Computed values

Crystal	Symmetry	Case	Functional	Remark	Result	observed
Mn2TiO6	P1	-	r2SCAN	-	heat of formation -2.42 eV atom⁻¹	-
hexagonal dipalladium silicide	-	wavelength: 633, thickness: 10	r2SCAN	-	b* -5; chroma 5; planar-surface αs 46 %; visible light transmission (VLT) at 10 nm film thickness 21 %; hyperbolic window width ΔE 0.00 eV; ΔR between polarizations at 633 nm 7 points	-
PtSbSe	P2_13, No. 198	(100) facet	r2SCAN+rVV10	-	WF 4.90 eV	-
ScGaSi	Cmcm	-	PBEsol	-	volume 17.0 Å3/atom	-
AgAs2AuTe2	C2, No. 5	-	perturbation theory (r2SCAN)	-	high-frequency dielectric constant ε∞ used in the AMSET calculation 23.9	-
BiRh6Sn5	P31m, No. 157	-	r2SCAN	-	heat of formation -0.42 eV atom⁻¹	-
O12Pb3Si3Y2	P6_3/m, No. 176	-	r2SCAN	-	modulus of elasticity in shear 43 GPa; Young's modulus 108 GPa	-
ordered Hf0.5Ti0.5Ta0.5Nb1.5O4N2	P2_1, No. 4	(100) facet	r2SCAN	-	surface energy γ 1.40 J/m2	-
Rb2TlCdGaSe4	P212121	temperature: 300	Boltzmann equation in r2SCAN	-	directionally averaged lattice thermal conductivity κL at 300 K from the r2SCAN phonon BTE 0.23 W/mK; lowest principal lattice thermal conductivity at 300 K from the phonon Boltzmann equation with r2SCAN force constants 0.19 W/mK; ratio of largest to smallest principal lattice thermal conductivity at 300 K from the phonon Boltzmann equation at the r²SCAN level 1.69; average phonon broadening relative to mode frequency at 300 K from the BTE with the r2SCAN functional 7.17 %; relative coherence contribution to the lattice thermal conductivity at 300 K (BTE, r2SCAN) 58.29 %	-
WN2	P-6m2	-	r2SCAN	-	net spin moment 0.00 μB per atom	-
ZnBe4Te5	R3m	temperature: 300	Boltzmann equation in r2SCAN+rVV10	-	mean phonon thermal conductivity κph at 300 K calculated using r2SCAN with van der Waals corrections 27.4 W/mK; lowest principal lattice thermal conductivity at 300 K from the phonon Boltzmann equation with r2SCAN force constants 15.87 W/mK; ratio of largest to smallest principal lattice thermal conductivity at 300 K from the phonon Boltzmann equation at the r²SCAN level 2.09; average phonon broadening relative to mode frequency at 300 K from the BTE with the r2SCAN functional 0.44 %; relative coherence contribution to the lattice thermal conductivity at 300 K (BTE, r2SCAN) 0.36 %	-
NaCuO2 (sodium cuprate(III))	C2/m, No. 12	temperature: 300	HSE06	-	HSE06 BTE lattice thermal conductivity κL in the best-conducting direction at 300 K 38.82 W/mK; Tr(κL)/3 of the isotope-pure crystal at 300 K from the phonon Boltzmann equation with HSE06 17.10 W/mK; HSE06-BTE ratio of four-phonon to total scattering for heat-conducting modes at T = 300 K 16.9 %; κ-weighted median phonon MFP (HSE06, BTE, 300 K) 20.4 nm; lattice thermal conductivity κa at 300 K (Boltzmann transport, HSE06 hybrid functional) 4.50 W/mK; κ_lat along the b axis at 300 K from the phonon Boltzmann equation in HSE06 38.82 W/mK	-
AuGe2Ir9Sb8Zr10	Cm, No. 8	(35-1) facet	r2SCAN+rVV10	may be polar	surface energy γ 2.02 J/m2	-
CdCu2O4	P4_2/mmc, No. 131	-	r2SCAN+U	-	modulus of elasticity in shear 24 GPa; Young's modulus 67 GPa	-
AlRhRuZr	P6_3mc, No. 186	-	r2SCAN	-	bulk modulus B 178 GPa	-
orthorhombic Ga2Se3	Imm2	-	r2SCAN	-	calculated Kane energy at the minimum direct band gap 1.39 eV	-
N8YZr6	Fm-3m, No. 225	-	r2SCAN	-	volumetric mass density 6.45 g/cm^3; decomposition energy (negative if stable) 150 meV atom⁻¹; cohesive energy per atom 6.87 eV atom⁻¹; electronic density of states at the Fermi level N(EF) 0.15 per eV per atom	-
Ga2LiSbSn	R3m, No. 160	temperature: 300	Boltzmann equation in PET-MAD, on a structure that the potential relaxed and DFT didn't	-	MLIP-predicted mean relative line width of the phonon modes at 300 K from the Peierls-Boltzmann equation 1.31 %; off-diagonal fraction κOD/κL at 300 K (phonon Boltzmann transport, MLFF) 0.77 %; relative contribution of four-phonon processes to the scattering of heat-carrying modes at 300 K, from the Boltzmann transport equation with a machine-learned potential 11.9 %; cutoff MFP giving half of the total lattice thermal conductivity at 300 K by the BTE with a machine-learned force field 48.3 nm	-
La2N3Ru	C2/c, No. 15	(041) facet	r2SCAN+rVV10	-	surface energy γ 1.28 J/m2	-
N2SZr2	P-3m1, No. 164	-	HSE06	-	calculated Eg 1.43 eV	N2SZr2 (P63/mmc): optical gap 2.9 eV (film, nanostructure, 99 nm, ellipsometry)
Nb4V3	P6/mmm, No. 191	-	PBEsol	-	heat of formation 0.04 eV atom⁻¹	-
ordered In0.5Ga0.5	P4/mmm, No. 123	(100) facet	r2SCAN+rVV10	-	WF 4.11 eV	-
Sm2Zn(SO4)2(TeO3)2	P-1	-	r2SCAN	-	volume 14.1 Å3/atom	-
Li3Ni2Sb5Sc2Zn3	Imm2, No. 44	-	r2SCAN	-	volume 19.6 Å3/atom	-
As2Cs3In	Pbca, No. 61	-	r2SCAN+rVV10	-	net spin moment 0.00 μB per atom	-
S2Te7	C2, No. 5	temperature: 300	r2SCAN+rVV10	-	max. principal κL (300 K, BTE, r2SCAN) 1.47 W/mK; average LTC at 300 K excluding isotope scattering, from r2SCAN Boltzmann transport calculations 1.11 W/mK; four-phonon contribution to the total scattering rate of heat-carrying phonons at 300 K (BTE, r2SCAN) 7.6 %; phonon mean free path at 50% cumulative lattice thermal conductivity at 300 K (BTE, r2SCAN) 18.7 nm; lattice thermal conductivity along the a axis at 300 K from the Boltzmann transport equation with r2SCAN 0.83 W/mK; κL along b at 300 K (r2SCAN, phonon BTE) 1.01 W/mK	-
Al3CuNi	P-3m1, No. 164	-	r2SCAN	-	heat of formation -0.46 eV atom⁻¹	-
Al3BBe2S8	P-4, No. 81	-	r2SCAN	-	TD-DFT reflectivity R at λ = 58.4 nm 13.9 %; TD-DFT reflectivity R at λ = 30.4 nm 0.29 %; inverse absorption coefficient α⁻¹ at 58.4 nm from time-dependent density functional theory 16.3 nm; inverse absorption coefficient α⁻¹ at 30.4 nm from time-dependent density functional theory 282.7 nm	-
Ni8Pt	I4/mmm, No. 139	(110) facet	r2SCAN	-	surface energy γ 2.39 J/m2	-
Ir2P2SnTe	Pc, No. 7	-	HSE06	-	heat of formation -0.62 eV atom⁻¹	-
Co2HfSi2W	P-4m2, No. 115	temperature: 300	Boltzmann equation in r2SCAN	-	Tr(κL)/3 (r2SCAN, T = 300 K) 22.7 W/mK; lowest principal lattice thermal conductivity at 300 K from the phonon Boltzmann equation with r2SCAN force constants 20.27 W/mK; ratio of largest to smallest principal lattice thermal conductivity at 300 K from the phonon Boltzmann equation at the r²SCAN level 1.18; average phonon broadening relative to mode frequency at 300 K from the BTE with the r2SCAN functional 0.41 %; relative coherence contribution to the lattice thermal conductivity at 300 K (BTE, r2SCAN) 0.30 %	-
ordered Hg0.5Zn0.5SiAs2	I-4, No. 82	-	HSEsol	-	net spin moment 0.00 μB per atom	-